DFT results

ScMg3 (Pm-3m, #221), (111) slab, slab thickness = 10.3 Å / r²SCAN / electronic DOS in a window of about ±0.2 eV centered on the Fermi energy: 0.880 states/eV per atom
VAlSe4 (P2/m, #10), 2D sheet, 2 layers thick / optB86b-vdW / work function: 5.75 eV
3R-tungsten disulphide, Se_S defect (site 1 of 2), 1/24 substitution / PET-OMAD-S+D3(BJ) (machine-learned potential) / substitution energy E_sub: 0.70 eV
W6Nb (C2/m, #12) / PBEsol / computed band gap: 0.00 eV
lithium tantalate (C2/m, #12) / r²SCAN (remark: doubtful) / mh* (harmonic average over directions): 1.461 m_0
TaNiSi (F-43m), (110) surface, 9.9 Å film / SevenNet-l3i5 (machine-learned potential) / surface energy σ: 1.86 J/m²
wurtzite CdTe (P63mc), neutral Cd-on-Te antisite, 36-atom cell / r²SCAN (remark: doubtful) / computed largest energy gap near the Fermi level: 1.035 eV [experimental value: CdTe (hexagonal, P63mc): optical gap = 1.41 eV (SILAR-grown polycrystalline film, 272 nm thick, grain size about 22 nm)]
NiSb2 (Pnnm), (010) surface, 12.5 Å film / PBEsol / electronic DOS in a window of about ±0.2 eV centered on the Fermi energy: 0.529 states/eV per atom
hafnium trialuminide (C2/m, #12), neutral Vac_Al defect (site 1 of 3), 32-site supercell, μ_Al at the Al-rich limit / PBEsol / formation energy E_f: 1.74 eV
Nb5TaAs3P3 (Cm, #8) / PBEsol / electronic DOS in a window of about ±0.4 eV centered on the Fermi energy: 0.259 states/eV per atom
rock-salt lead(II) telluride (Fm-3m, #225), (110) slab, slab thickness = 18.6 Å / PBE / surface energy σ: 0.26 J/m²
B2 AlPd (Pm-3m, #221), (110) slab, slab thickness = 6.5 Å / LDA (VWN) (remark: doubtful: it includes the strain energy of another functional's geometry) / surface energy σ: 1.53 J/m²
Al4B4N4AsP3 (P-6m2, #187) / PET-OMAD-S (machine-learned potential) (remark: doubtful: it includes the strain energy of another functional's geometry) / enthalpy of formation: -0.38 eV atom⁻¹
Mo3WSe4Te4 (Imm2, #44), neutral Vac_Se defect (next to 1 Mo and 2 W), cell size N_atoms = 24 / rVV10 / computed largest energy gap near the Fermi level: 0.461 eV / computed gap between the highest occupied and lowest unoccupied levels: 0.461 eV
NaSnBi2 (P4/mmm) / r²SCAN (remark: doubtful: the cell and its end members may not have kept one structure) / enthalpy of mixing ΔH_mix from the Pm-3m end members NaSn3 and NaBi3: -7.583 meV atom⁻¹
4H-tin(IV) sulfide / revPBE+D3(BJ) / computed band gap: 0.67 eV [experimental value: band gap = 2.22 eV (4-layer polytype, optical absorption)]
NiCu3 (C2/m), (010) surface, 6.3 Å film / PBEsol (remark: doubtful) / electronic DOS in a window of about ±0.2 eV centered on the Fermi energy: 0.554 states/eV per atom
LuNbSe6 (Pm), sheet, 2 layers / vdW-DF-C09 (remark: doubtful) / electronic DOS in a window of about ±0.2 eV centered on the Fermi energy: 0.242 states/eV per atom
monoclinic gallia, (100) slab, slab thickness = 6.0 Å / PBEsol / surface energy σ: 0.56 J/m²
wurtzite zinc(II) selenide, As_Se defect, +2% biaxial strain in the (0001) plane, 1/18 doping / PBE / computed largest energy gap near the Fermi level: 0.969 eV / computed gap between the highest occupied and lowest unoccupied levels: 0.000 eV [experimental value: undoped ZnSe (wurtzite, P63mc): band gap = 2.8 eV (0 K, direct)]
ZrTiS2Se2 (P-3m1, #164), neutral Vac_Zr defect, cell size N_atoms = 24 / rev-vdW-DF2 / electronic DOS in a window of about ±0.4 eV centered on the Fermi energy: 0.516 states/eV per atom
C2Si (P3m1, #156), (11-20) slab, slab thickness = 8.8 Å / r2SCAN+rVV10 / conduction band minimum below the vacuum level: 4.89 eV
NaCl-type gadolinium antimonide / LDA (remark: doubtful) / electronic DOS in a window of about ±0.2 eV centered on the Fermi energy: 0.182 states/eV per atom / DOS spin polarization near EF: -2.07 %
Ag2CeYSe4 (C2/m), (100) surface, 18.5 Å film / PBEsol / work function: 3.81 eV
Ga3YO6 (R3, #146) / PBEsol / enthalpy of formation: -2.34 eV atom⁻¹
Al2InYO6 (R32, #155) / PBE0@PBE / computed band gap: 4.68 eV
indium disilicate (C2/m, #12) / rVV10 / computed band gap: 2.84 eV
GaCuSeTe (Cc, #9), (010) slab, slab thickness = 4.2 Å / PBE / computed minimum direct band gap: 1.580 eV [experimental value: GaCuSeTe (I-42d): band gap = 1.4 eV (film, optical transmittance and reflectance)]
rock-salt hafnium monocarbide (Fm-3m, #225), (001) slab, slab thickness = 11.5 Å / vdW-DF2 / work function: 4.11 eV [experimental value: HfC (Fm-3m): work function = 3.47 eV (298 K)]
ScAlGa6O12 (P1) / PBE / enthalpy of formation: -2.13 eV atom⁻¹
Mo2SSe3 (P3m1), Sb substituting for Se (site 2 of 3), 1 in 12 / HSE06 (remark: doubtful: the k-mesh, or the interpolation on it, may be too coarse) / M_tot per cell: 0.500 μ_B / largest local spin magnetic moment μ_spin: 0.080 μ_B
Ru5NbTi4 (P4/m, #83), Mo_Ti defect, 1/12 substitution / PBEsol / cell parameter a: 6.858 angstrom / unit cell dimension c: 3.067 angstrom / average of the 8 shortest interatomic distances from the doping site: 2.683 angstrom / ΔV/V (per-atom volumes): 0.140 %